Calculated properties

At the PBEsol level, WC-type tantalum nitride (remark: without LO-TO splitting) shows a highest-frequency Γ mode without LO–TO splitting of 555 cm⁻¹. At the LDA level, tetragonal BaSrH4 [P4/mmm] (remark: without LO-TO splitting) shows a highest-frequency Γ mode without LO–TO splitting of 980 cm⁻¹. At the PBE level, trigonal HgZn3S4 [P3m1] (+1.5% biaxial strain in (0001), no Poisson relaxation) (remark: without LO-TO splitting) shows a highest-frequency Γ mode without LO–TO splitting of 310 cm⁻¹. At the PET-OMat-S (machine-learned potential) level, tetragonal W2Mo2GeSi7 [P4mm] (remark: without LO-TO splitting) shows a highest-frequency Γ mode without LO–TO splitting of 428 cm⁻¹. At the PBE+D3(BJ) level, GaBP2 [P-4m2] (remark: without LO-TO splitting) shows a highest-frequency Γ mode without LO–TO splitting of 678 cm⁻¹. According to PBE, cubic ZrRu3C [Pm-3m] (P = 4 GPa) (remark: without LO-TO splitting) has a highest-frequency Γ mode without LO–TO splitting of 549 cm⁻¹. According to PBEsol, tetragonal HfZr2TiSe8 [I-42m] (remark: without LO-TO splitting) has a highest-frequency Γ mode without LO–TO splitting of 281 cm⁻¹. According to PET-OMat-S (machine-learned potential), monoclinic CdMgW2O8 [P2] (remark: without LO-TO splitting) has a highest-frequency Γ mode without LO–TO splitting of 845 cm⁻¹. At the vdW-DF2 level, tetragonal YScN2 [P4/mmm] (remark: without LO-TO splitting) shows a highest-frequency Γ mode without LO–TO splitting of 503 cm⁻¹. At the PBEsol level, orthorhombic InB2N3 [Cmc21] ((100) in-plane biaxial strain of -1.5%) (remark: without LO-TO splitting) shows a highest-frequency Γ mode without LO–TO splitting of 1066 cm⁻¹. At the MACE-MPA-0 (machine-learned potential) level, orthorhombic FePI [Pmn21] (under uniaxial strain of -1% in the [010] direction) (remark: doubtful: it relaxed to a cell whose proportions differ from the given one's by over 8%; without LO-TO splitting) shows a highest-frequency Γ mode without LO–TO splitting of 250 cm⁻¹. Experiment gives unstrained BP (zinc blende, F-43m) a highest zone-centre phonon of 794 cm⁻¹ (300 K, Raman scattering). According to SCAN, wurtzite boron phosphide ((0001) in-plane biaxial strain of +0.5%) (remark: without LO-TO splitting) has a highest-frequency Γ mode without LO–TO splitting of 811 cm⁻¹. In experiments on CuAlO2 (rhombohedral delafossite, R-3m), the highest zone-centre phonon is 767.2 cm⁻¹ (Raman spectroscopy). At the PBE level, trigonal CuAlO2 (cuprous aluminate) [P3m1] (remark: without LO-TO splitting) shows a highest-frequency Γ mode without LO–TO splitting of 785 cm⁻¹. According to LDA, a sheet of SnS2 (+4.5% biaxial strain in its plane) (remark: without LO-TO splitting) has a highest-frequency Γ mode without LO–TO splitting of 329 cm⁻¹. At the PBE+D3(BJ) level, trigonal PbHgSeTe [P3m1] (remark: without LO-TO splitting) shows a highest-frequency Γ mode without LO–TO splitting of 166 cm⁻¹. According to r²SCAN, pyrite-type ruthenium diselenide (remark: without LO-TO splitting) has a highest-frequency Γ mode without LO–TO splitting of 276 cm⁻¹. At the PET-OMAD-S (machine-learned potential) level, NbTiN2 [R3m] (remark: without LO-TO splitting) shows a highest-frequency Γ mode without LO–TO splitting of 558 cm⁻¹. At the PBE level, PbSrTi2O6 [P4mm] (on the lattice of BaSrTi2O6) (remark: without LO-TO splitting) shows a highest-frequency Γ mode without LO–TO splitting of 778 cm⁻¹. According to rev-vdW-DF2, cubic GeI4 (germanium tetraiodide) [P-43m] (at the lattice parameters of SnI4) (remark: without LO-TO splitting) has a highest-frequency Γ mode without LO–TO splitting of 231 cm⁻¹. According to MACE-MPA-0 (machine-learned potential), YIn4N5 [C2/m] (on the lattice of YSc4N5) (remark: without LO-TO splitting) has a highest-frequency Γ mode without LO–TO splitting of 570 cm⁻¹. According to PET-OMat-S (machine-learned potential), orthorhombic Sc2NbVGa4Sb4 [C222] (remark: without LO-TO splitting) has a highest-frequency Γ mode without LO–TO splitting of 255 cm⁻¹. At the MACE-MPA-0 (machine-learned potential) level, tetragonal LaCu2PS2 [I4/mmm] (remark: without LO-TO splitting) shows a highest-frequency Γ mode without LO–TO splitting of 243 cm⁻¹. At the r²SCAN level, a sheet of SnSe (+4.8% biaxial strain in its plane) (remark: without LO-TO splitting) shows a highest-frequency Γ mode without LO–TO splitting of 213 cm⁻¹. At the revPBE level, rock-salt calcium telluride [Fm-3m] (remark: without LO-TO splitting) shows a highest-frequency Γ mode without LO–TO splitting of 141 cm⁻¹. According to PET-MAD-S 1.6 (machine-learned potential), hexagonal TaNb2CN2 [P-6m2] (remark: without LO-TO splitting) has a highest-frequency Γ mode without LO–TO splitting of 725 cm⁻¹. According to MACE-MPA-0 (machine-learned potential), CaTiO2S [P3m1] (remark: without LO-TO splitting) has a highest-frequency Γ mode without LO–TO splitting of 574 cm⁻¹. As measured, unstrained SiC (3-layer polytype, F-43m) has a highest zone-centre phonon of 795 cm⁻¹ (Raman). At the GFN1-xTB (tight binding) level, hexagonal SiC (silicon carbide) [P-6m2] (under uniaxial strain of +2% in the [1-100] direction) (remark: without LO-TO splitting) shows a highest-frequency Γ mode without LO–TO splitting of 861 cm⁻¹. According to PBE+D3, rhombohedral Zn2AsBr [R3m] (remark: without LO-TO splitting) has a highest-frequency Γ mode without LO–TO splitting of 265 cm⁻¹. According to PBE, rhombohedral SnZnTeSe [R3m] (remark: without LO-TO splitting) has a highest-frequency Γ mode without LO–TO splitting of 214 cm⁻¹. According to PET-OMAD-S+D3(BJ) (machine-learned potential), hexagonal WMoSe4 [P-6m2] ((0001) in-plane biaxial strain of +0.75%) (remark: without LO-TO splitting) has a highest-frequency Γ mode without LO–TO splitting of 355 cm⁻¹. According to PBE+D3(BJ), KInSn [F-43m] (remark: without LO-TO splitting) has a highest-frequency Γ mode without LO–TO splitting of 166 cm⁻¹. Experiment gives AlN (F-43m) a highest zone-centre phonon of 646 cm⁻¹ (film, infrared spectroscopic ellipsometry). At the PET-OMAD-S (machine-learned potential) level, AlN (aluminum nitride) (at the lattice parameters of NbN) (remark: without LO-TO splitting) shows a highest-frequency Γ mode without LO–TO splitting of 672 cm⁻¹.